Simulation summary

Ca2LiTl [Fm-3m, No. 225], Ge_{Tl} center, site fraction 1/8 by r²SCAN (remark: doubtful: it includes the strain energy of another functional's geometry) → substitution energy -0.4 eV
Si2GeSn [P3m1], (11-20) surface, 8.2 Å film, hydrogen-capped by HSEsol → calculated bandgap energy 1.9 eV
W [Im-3m], Nb substituting for W, 1 in 32 by SCAN → DOS within ~0.4 eV of E_F 0.401 states/eV per atom
GaInTe5 [I-4, No. 82] by GGA-PBEsol (remark: doubtful) → m_e* 0.17 m_e
Ti3NbCN3 [R3m], (11-20) surface, 4.5 Å film by GGA-PBEsol → work function Φ 3.6 eV
FeSi-type OsSi [P213], (001) surface, 9.6 Å film by PET-MAD-S 1.6 (machine-learned potential) → surface energy γ 3.1 J/m^2
(11-20)-oriented ordered Ga0.5Al0.5N surface [P3m1, No. 156], d_slab = 4.8 Å by PBEsol+D3(BJ) (remark: doubtful: it includes the strain energy of another functional's geometry) → surface energy γ 2.6 J/m^2
Br3RbZn [P6_3/mmc, No. 194] by RPBE → cell volume per atom 33 Å^3/atom
beta-AlNi by PET-OMat-S (machine-learned potential) → cell volume per atom 12 Å^3/atom; vs experiment: volume = 11.96 Å³/atom (diffraction)
Gd2O3, film, in (0001) orientation,, approx. thickness 12 Å, Se instead of the outermost O by GGA-PBEsol → largest on-site spin moment 6.849 μB
PtS2Se2Sn [C2/m, No. 12], 2D sheet, layer number N = 1 by vdW-DF2 → ionization potential (IP) 6.2 eV
(1 0 0)-oriented BeCdP4Sn2 surface [I-4, No. 82], d_slab = 8.5 Å by HSE06@PBE → ionization potential (IP) 5.1 eV
CuAu-I Ga0.5Al0.5As, Al_{Ga}⁰ center, 32-atom supercell, elemental reference states by GGA-PBE → formation energy -0.3 eV
Ge2Si [F222, No. 22], V_{Ge}⁰ center (next to 4 Si), in-plane biaxial strain of -1%, (110) orientation (pseudocubic {100}), 30-atom simulation cell by BLYP → calculated gap between the highest occupied and lowest unoccupied levels 0.000 eV
Al2Br8InTl [P-1, No. 2], 2D sheet, layer number N = 1 by LDA → directionally averaged hole effective mass (harmonic mean) 0.646 m_e
MoSTe [P-3m1, No. 164], Te_{i}⁰ center, 36-atom supercell, elemental reference states by PET-OMat-S+D3(BJ) (machine-learned potential) (remark: doubtful: the cells may differ in a second way, such as a distortion that only some of them made, so their differences needn't come from the stated change) → formation energy 2.4 eV
MgHf2O5 [Cmcm], (001) surface, 5.2 Å film by r²SCAN → calculated bandgap energy 3.8 eV
antifluorite Li2Se [Fm-3m], neutral Se interstitial, 48-atom cell by LDA → calculated largest gap near E_F 2.143 eV, calculated gap between the highest occupied and lowest unoccupied levels 2.143 eV
(1 0 0)-oriented RhSi3Th surface [I4mm, No. 107], d_slab = 8.5 Å by LDA → work function Φ 4.1 eV
(11-20)-oriented BaHfO2 surface [R3m, No. 160], d_slab = 7.3 Å by GGA-PBEsol → electron affinity χ 2.3 eV
NaBi, (110) film, about 12 Å thick ({100} on the underlying cubic axes), with Cd for the outermost Na by RPBE → work function Φ 4.2 eV
N3Nb2Ta [P-62m, No. 189], Nb_{Ta}⁰ center, supercell of 36 atoms by revTPSS → DOS within ~0.4 eV of E_F 0.095 states/eV per atom
(11-20)-oriented ordered CdS0.5Se0.5 surface [P3m1, No. 156], d_slab = 8.6 Å by HSE06@PBE → calculated bandgap energy 2.5 eV
AuSn, (10-10) film, about 8 Å thick, with Cu for the outermost Sn by GGA-PBE → work function Φ 4.8 eV
ordered In0.6Al0.2Ga0.2P0.6As0.4 [Cm, No. 8] by GGA-PBEsol → m_e* 0.06 m_e
ordered W0.75Mo0.25STe [Pm, No. 6], H_{i}⁰ center, supercell of 24 atoms by LDA → DOS within ~0.4 eV of E_F 0.301 states/eV per atom
WTe2, Br substituting for Te (site 1 of 2) in a sheet, 12.5% Br by GGA-PBEsol → geometric thickness (center to center of the outermost atoms) 4.224 Å, average distance from the dopant site to its 3 nearest neighbors 2.731 Å, relative change in area per atom -0.662 %
(1 0 0)-oriented AsBaFe2P surface [I4mm, No. 107], d_slab = 7.7 Å by LDA (remark: doubtful: it includes the strain energy of another functional's geometry) → surface energy γ 1.7 J/m^2
Au2Na [Fd-3m], Pb substituting for Na, 1 in 8 by GGA-PBE → substitution energy 1.1 eV
CoNiSi2Zr [I-4m2, No. 119], Ta_{Zr} center, site fraction 1/5 by GGA-PBE (remark: doubtful: it includes the strain energy of another functional's geometry) → substitution energy 1.7 eV
ordered Cd0.5Hg0.5Br2 [C2/m, No. 12], 2D sheet, layer number N = 1 by PBEsol+D3 → calculated minimum direct band gap 2.253 eV
ordered Cd0.2Hg0.4Zn0.4Te [Imm2, No. 44] by GGA-PBEsol → formation energy -0.3 eV/atom